DFT-LDA gives the (010) orthorhombic Cu5 Ru1 Ti6 surface (space group Cmm2) (19.6 Å thin film) a work function of 4.06 eV.
GGA-PBEsol gives orthorhombic Ge1 Pd3 Si2 Ti3 (space group Imm2) a volume of 16.6 Å³/atom.
r2SCAN+SOC gives Bi substituting for Si in La2InSi2 (space group P4/mbm) (1 in 12) a density of states within about 0.4 eV of the Fermi level of 0.442 states/eV per atom.
r²SCAN gives monoclinic Ag3 Pd2 Sn1 (space group C2) a density of states within about 0.4 eV of the Fermi level of 0.334 states/eV per atom, a shear modulus (Hill average) of 32.28 GPa, a Young's modulus (Hill average) of 88.93 GPa, an energy of mixing from Pd5Sn and Ag5Sn in the R32 structure of -21.81 meV/atom, a Poisson's ratio (Hill average) of 0.378 and a longitudinal speed of sound in a polycrystal of 3.930 km/s.
SevenNet-0 (machine-learned potential) predicts that tetragonal Ag1 Hf1 Zr2 (space group P4/mmm) (remark: doubtful: it relaxed to a cell whose proportions differ from the given one's by over 8%) has a volume of 21.9 Å³/atom.
HSE gives monoclinic Pb3 S1 Se2 (space group C2/c) (remark: doubtful) a hole mass (harmonic mean over directions) of 0.142 m_e.
PET-OMat-S (machine-learned potential) gives orthorhombic Ca2 Ge1 S4 (space group Fddd) a bulk modulus of 44 GPa.
SevenNet-l3i5 (machine-learned potential) gives orthorhombic KIO2F2 (potassium difluoroiodate) (space group Pca2_1) an energy of formation of -1.55 eV/atom. In experiments on it, the formation enthalpy is -876.5 kJ/mol, or -1.514 eV/atom (298 K, solution calorimetry).